ReO3-type WO$_{3}$, +1% biaxial strain in the (001) plane | rSCAN | mean atomic volume 14.0 Å^3/atom [experiment: unstrained WO3 (P21/c): volume = 13.22 Å³/atom (diffraction)]
CoNiAl$_{2}$ (space group P4/mmm) | PBE | mean atomic volume 11.9 Å^3/atom
ordered In$_{0.25}$Ga$_{0.75}$N (space group P-4m2) | PBEsol | mean atomic volume 12.3 Å^3/atom
Ga2Al3As5 (space group I-4m2) | PBE+D4 | mean atomic volume 22.8 Å^3/atom
rock-salt CsH | PBEsol | mean atomic volume 30.7 Å^3/atom [experiment: volume = 32.40 Å³/atom (diffraction)]
Zr2Nb3C2N3 (space group R3m), at 12 GPa | CHGNet 0.3.0 (machine-learned potential) | mean atomic volume 11.2 Å^3/atom
SnO$_{2}$ (space group C222$_{1}$) | PBE | mean atomic volume 23.5 Å^3/atom [experiment: SnO2 (P42/mnm): volume = 11.97 Å³/atom (diffraction)]
SnF$_{2}$Br$_{2}$ (space group Cmmm), -1.2% biaxial strain in the (010) plane | rVV10 | mean atomic volume 27.6 Å^3/atom
bulk Janus 3R-MoSSe | PBE+D3(BJ) | mean atomic volume 18.4 Å^3/atom
HfSiC$_{2}$ (space group P3m1) | PBE | mean atomic volume 13.2 Å^3/atom
ordered Si$_{0.5}$Ge$_{0.5}$ (space group P6$_{3}$/mmc), -2.4% uniaxial strain along [11-20] | PBEsol | mean atomic volume 21.1 Å^3/atom
SrZnOTe (space group Cmcm) | MACE-MPA-0 (machine-learned potential) | mean atomic volume 26.7 Å^3/atom